DFT results

Na3As-type trirubidium antimonide was studied in PET-MAD-S 1.6 (machine-learned potential), where its volume equals 49.7 Å³/atom.
AgAlTe₂O₈ (space group P2/c) (on the lattice of AgAlW2O8) was studied in r2SCAN+rVV10, where its density of states within about 0.4 eV of the Fermi level equals 0.239 states/eV per atom.
CuAu-ordered GaAs₀.₅Sb₀.₅ (+2.4% biaxial strain in the (001) plane, other dimensions held) was studied in r2SCAN+SOC, where its energy relative to the unstrained cell equals 11.96 meV/atom and its mean in-plane stress, positive in tension equals 2.938 GPa.
Within GLLB-SC, Cs2HfI6 (space group Fm-3m) (remark: doubtful) is found to have a hole mass (harmonic mean over directions) of 0.998 m_e.
Within PBE+D3(BJ), Hf3S4Se2 (space group P-3m1) (+0.5% biaxial strain in the (0001) plane) is found to have a lattice constant a of 3.655 Å, a lattice constant c of 17.56 Å, a density of 6.715 g/cm³, a mean distance to the nearest neighbour of 2.568 Å, a shortest distance from Se to its first shell of neighbours of 2.668 Å and a longest distance from Se to its first shell of neighbours of 2.668 Å.
Within r2SCAN, ordered Hf₀.₂₅Ti₀.₇₅Si₀.₅Ge₀.₅ (space group Pm) (-3.6% uniaxial strain along [100], other dimensions held) is found to have a density of states within about 0.2 eV of the Fermi level of 0.251 states/eV per atom, an energy relative to the unstrained cell of 20.80 meV/atom and a uniaxial stress, positive in tension of -11.89 GPa.
Within PBE+D3(BJ), PbZnO₂ (space group P4/nmm) (+1% biaxial strain in the (001) plane) is found to have a lowest optical phonon at the zone centre (negative if imaginary) of 33.25 cm⁻¹.
Within LDA, PtNiSi (space group F4̄3m) (at 2.5 GPa) is found to have a volume of 13.7 Å³/atom.
Within WC, an isolated sheet of BiSbSeTe₂ (+1.5% biaxial strain in its plane) is found to have an energy relative to the unstrained cell of 3.601 meV/atom and a mean in-plane stress, positive in tension of 1.163 N/m.
Within PBE, Ba₃Ti₃O₈ (space group C2/m) is found to have a shortest distance from O to its first shell of neighbours of 1.895 Å and a longest distance from O to its first shell of neighbours of 2.053 Å.
YGe₂TaO₈ (space group I4̄m2) was studied in PBE, where its formation energy equals -2.37 eV/atom.
Within PBEsol+D3(BJ), BaZnC₂O₆ (space group R3̄m) is found to have a mean electron effective mass of 0.67 m_e.
GeO2 (space group R32) was studied in PBE (remark: doubtful), where its birefringence (extraordinary less ordinary index) equals 0.044. Experimentally, GeO2 (hexagonal, P3121) has a size of the birefringence of 0.04.
Within LDA, Ni3Cu4 (space group I4/mmm) (at 16 GPa) is found to have a density of states within about 0.2 eV of the Fermi level of 0.852 states/eV per atom, a spin polarisation near the Fermi level of -36.34 % and a largest spin moment on one atom of 0.338 μB.
wurtzite CdS (space group P63mc) (+1.2% biaxial strain in the (11-20) plane) was studied in CHGNet 0.3.0 (machine-learned potential), where its energy relative to the unstrained cell equals 1.459 meV/atom and its mean in-plane stress, positive in tension equals 0.564 GPa.
ordered Zr₀.₅Ti₀.₅Si₂ (space group F222) was studied in PBE, where its density of states within about 0.2 eV of the Fermi level equals 0.350 states/eV per atom.
Within PBEsol, CoAuSn₈ (space group C222) is found to have a volume of 23.2 Å³/atom.
Within PBE+U, FeTiSbO₆ (space group P4₂nm) is found to have a largest spin moment on one atom of 4.330 μB.
TiTaGe₂ (space group Pmm2) (+3.6% biaxial strain in the (001) plane) was studied in PBE, where its computed band gap equals 0.00 eV.
Within r2SCAN, PbOS (space group P4/nmm) is found to have a density of states within about 0.2 eV of the Fermi level of 0.682 states/eV per atom.
In₃GaAl₂N₆ (space group P3m1) was studied in PET-OMat-S (machine-learned potential), where its volume equals 13.5 Å³/atom.
Within PBEsol, HfZrO4 (space group P21/m) (-2% biaxial strain in the (001) plane) is found to have a lattice constant a of 5.050 Å, a lattice constant b of 3.499 Å, a lattice constant c of 7.253 Å, a density of 8.647 g/cm³, a mean distance to the nearest neighbour of 2.065 Å and a shortest distance from Hf to its first shell of neighbours of 2.051 Å.
alpha-aluminum trihydride (-1.5% biaxial strain in the (10-10) plane) was studied in GW (G₀W₀@PBE), where its computed band gap equals 4.73 eV. Experimentally, unstrained AlH3 (R-3c) has an optical gap of 3.72 eV (powder, UV-vis diffuse reflectance absorption edge).
Ba₂Ag₂CSe (space group P6̄m2) was studied in revPBE+D3(BJ), where its computed band gap equals 0.00 eV.
Within PBE, TiMo2NbO8 (space group Pmmm) is found to have a density of 5.641 g/cm³, a mean distance to the nearest neighbour of 1.990 Å, a lattice constant a of 2.869 Å, a lattice constant b of 6.823 Å, a lattice constant c of 6.928 Å and a mean distance from the Mo site to its 6 nearest neighbours of 2.020 Å.
AlB₄N₅ (space group R3m) (+1% biaxial strain in the (10-10) plane) was studied in PBEsol, where its hole mass (harmonic mean over directions) equals 0.946 m_e, its energy relative to the unstrained cell equals 3.245 meV/atom and its mean in-plane stress, positive in tension equals 7.926 GPa.
3C-carborundum (-1% biaxial strain in the (001) plane) was studied in GFN1-xTB (tight binding), where its volume equals 11.1 Å³/atom. Experimentally, unstrained SiC (F-43m) has a volume of 10.35 Å³/atom (diffraction).
Within HSE06@PBE, CsLiZnF4 (space group P4/mmm) (at 4 GPa) is found to have a computed band gap of 6.41 eV.
NaVFeF7 (space group Cmcm) was studied in r2SCAN, where its largest spin moment on one atom equals 4.240 μB.
alpha-GeSe (space group Pnma) was studied in PBE (remark: doubtful: it includes the strain energy of another functional's geometry), where its energy relative to the rocksalt structure equals -0.99 meV/atom.
Co₃NiSi₈ (space group C2/m) (-0.5% biaxial strain in the (001) plane) was studied in SevenNet-0 (machine-learned potential), where its energy relative to the unstrained cell equals 0.143 meV/atom and its mean in-plane stress, positive in tension equals -0.317 GPa.
Within PBEsol, ordered BaZr₀.₅Ti₀.₅O₃ (space group P4/mmm) is found to have a formation energy of -3.27 eV/atom.